{"formula": "Ti4GaC2Bi", "sg": "P-6m2", "case": "-0.75% uniaxial strain along [0001]", "xc": "PBE", "volume [Å³/atom]": 14.9}
{"formula": "As3Ga5Sb2", "sg": "Imm2", "xc": "SevenNet-0 (machine-learned potential)", "volume [Å³/atom]": 26.0}
{"formula": "As4GaIn3", "sg": "Cm", "xc": "r²SCAN", "volume [Å³/atom]": 27.0}
{"formula": "Cd2Se2TeZn", "sg": "Immm", "xc": "PBEsol", "volume [Å³/atom]": 22.5}
{"formula": "GePt2SiTi2", "sg": "P-4m2", "case": "(001) biaxial strain, ε = -0.8%", "xc": "PBE", "volume [Å³/atom]": 17.4}
{"formula": "Br2Cl6TaY", "sg": "P1", "case": "+1% uniaxial deformation along [001]", "xc": "PBE+D3(BJ)", "volume [Å³/atom]": 29.5}
{"formula": "LaTiO3", "sg": "P3m1", "expt.": "LaTiO3 (Pm-3m): volume 12.05 Å³/atom (diffraction)", "xc": "PBEsol", "volume [Å³/atom]": 12.8}
{"formula": "CoCuMnPt", "sg": "Pmmm", "xc": "MACE-MPA-0 (machine-learned potential)", "volume [Å³/atom]": 13.2}